Simulation summary

PBEsol gives the (11-20) surface of Tl2TiF6 in P-3m1 (8.8 Å film) a calculated smallest direct gap of 3.670 eV.
PET-MAD-S 1.6 (machine-learned potential) gives In4AlAs5 in No. 160 a bulk modulus B of 58 GPa.
PBE gives a neutral Hf antisite on the Al site (site 2 of 4) in Al4HfZrC5 in No. 160 (33-atom supercell, elemental reference states) a defect formation energy of -0.48 eV.
PBE gives P substituting for As in SrAgNiAs2 in I-4m2 (under +2% of biaxial strain in the (001) plane, 25% P) a D(E) averaged from about 0.4 eV below to about 0.4 eV above EF of 0.356 states/eV per atom.
As measured, bulk GaSe (P63/mmc) has a smallest direct gap of 1.97 eV (powder, diffuse reflectance). PBE0@PBE gives a sheet of β-GaSe in No. 194 (2-layer-thick film) a calculated smallest direct gap of 2.961 eV.
PBE gives a (010)-oriented surface of WVO4 in No. 65 (10.3 Å thick) a mean nearest-neighbour distance of 1.946 Å, a film thickness t from the outermost nuclear positions of 9.631 Å and a minimum distance between any two atoms of 1.882 Å.
PET-MAD-S 1.6 (machine-learned potential) gives a neutral B interstitial defect in Hf2TiCN2 in No. 44 (30-atom supercell, elemental reference states) a defect formation energy of 3.91 eV.
In the lab, bulk Ga2O3 (α (corundum), R-3c) shows a smallest direct gap of 5.3 eV. HSE06@PBE predicts that a (0001)-oriented surface of alpha-Ga2O3 (9.0 Å thick) has a calculated smallest direct gap of 4.713 eV.
PBEsol predicts that Bi incorporated on the S sublattice (next to 3 Sn) in HfSn3S8 in No. 166 (1-in-32 replacement) (remark: doubtful) has a total spin magnetic moment of the cell of 0.021 μB and a largest atomic spin magnetic moment of 0.002 μB.
PBEsol predicts that a (010)-oriented surface of Ga3Sb2P in No. 44 (6.2 Å thick) has a specific surface energy of 0.64 J/m².
PBEsol gives the (11-20) surface of ZrSiC2 in P63mc (5.0 Å film) an E_vac − E_VBM of 3.85 eV.
EAM (force field) gives Co2PdNi in No. 47 a bulk modulus B of 166 GPa.
revTPSS gives a (001)-oriented surface of pseudobrookite-type MgTi2O5 (15.0 Å thick) (remark: doubtful: it includes the strain energy of another functional's geometry) a specific surface energy of 1.28 J/m².
As measured, Y2Si2O7 (P21/m) has a = 5.036, b = 8.065, c = 7.327 Å (single crystal, single-crystal X-ray diffraction, on the paper's own axes). PBEsol predicts that Y2Si2O7 in P21/m has a unit-cell parameter a of 5.030 Å, a lattice constant b of 8.034 Å and a cell length c of 7.326 Å.
SCAN predicts that LiZnP in F-43m has a hole effective mass (harmonic mean over directions) of 0.241 m₀.
PBEsol predicts that a (010)-oriented surface of CoNiGeSi in No. 31 (10.5 Å thick) has a mean nearest-neighbour distance of 2.300 Å, a film thickness t from the outermost nuclear positions of 9.780 Å and a minimum distance between any two atoms of 2.254 Å.
PBE gives neutral interstitial In in In2BAs3 in No. 156 (24-atom supercell, +3% in-plane biaxial strain, (0001)-oriented in the ordered crystal's frame) a D(E) averaged from about 0.4 eV below to about 0.4 eV above EF of 0.180 states/eV per atom.
PBEsol predicts that a (10-10)-oriented surface of AuFeTe2 in No. 164 (10.7 Å thick) (remark: doubtful) has a mean nearest-neighbour distance of 2.607 Å, a film thickness t from the outermost nuclear positions of 9.376 Å and a minimum distance between any two atoms of 2.523 Å.
r2SCAN+rVV10 predicts that Sb incorporated on the Ge sublattice (site 5 of 5) in GeC in No. 8 (1-in-15 replacement) (remark: doubtful) has a total spin magnetic moment of the cell of 0.138 μB and a largest atomic spin magnetic moment of 0.008 μB.
PET-MAD-S 1.6 (machine-learned potential) predicts that a (001)-oriented surface of Pt3Ag2 in No. 12 (13.5 Å thick) has a specific surface energy of 1.34 J/m².
PET-OMat-S (machine-learned potential) gives a neutral Ge antisite on the Si site (site 5 of 5) in GeSi5N8 in No. 6 (28-atom supercell, elemental reference states) a defect formation energy of 2.65 eV.
SevenNet-0 (machine-learned potential) gives GaAl4P5 in No. 82 a lowest zone-center optical phonon frequency (negative if imaginary) of 121.2 cm⁻¹.
r2SCAN gives a (100)-oriented surface of HfZrS4 in No. 119 (7.6 Å thick) an electron affinity of 4.89 eV.
PBE predicts that a neutral vacancy on the Hg sublattice (site 1 of 2) in CdHg2Se3 in No. 156 (cell size N_atoms = 24) (remark: doubtful: the moment doesn't fit the electron count, so bands are partly filled on this k-mesh) has a total spin magnetic moment of the cell of 0.840 μB and a largest atomic spin magnetic moment of 0.080 μB.